compound; symmetry; system; method; remark; result; measured
YGa2AlN4; P-42m; -; LDA; -; average electron effective mass 0.22 m_e; -
rhombohedral ordered CoGe0.625Si0.375; No. 146; -; SevenNet-0 (machine-learned potential); -; lowest optical phonon frequency at Γ (imaginary shown as negative) 95.85 cm-1; -
orthorhombic ordered BaZr0.5Ti0.5O3; No. 25; at 9 GPa; PBEsol; -; "longest Ba bond length in the first coordination shell 2.919 Å; change in cell volume -5.162 %"; -
chromatite (calcium chromate(VI)); -; -; PET-OMat-S (machine-learned potential); -; atomic volume 14.2 A^3/atom; volume = 13.89 Å³/atom (diffraction)
Zr3SnS8; -; sheet; vdW-DF-C09; -; enthalpy of formation -1.38 eV per atom; -
In4NPAs2; P1; P1 order with 58% unlike pairs; PBE; doubtful: it relaxed to a cell whose proportions differ from the given one's by over 8%; ΔE relative to the Cm ordered structure (46% unlike pairs) -9.130 meV atom⁻¹; -
zinc-blende GaSb; F-43m; +1.5% uniaxial strain along [111]; rev-vdW-DF2; without LO-TO splitting; highest phonon wavenumber at q = 0 (without LO–TO splitting) 203 cm-1; unstrained GaSb (zinc blende, F-43m): highest zone-centre phonon = 225.6 cm⁻¹ (Raman scattering)
hexagonal WHfSi2; No. 187; in the WTiSi2 lattice; MACE-MPA-0 (machine-learned potential); -; lowest optical phonon frequency at Γ (imaginary shown as negative) 86.73 cm-1; -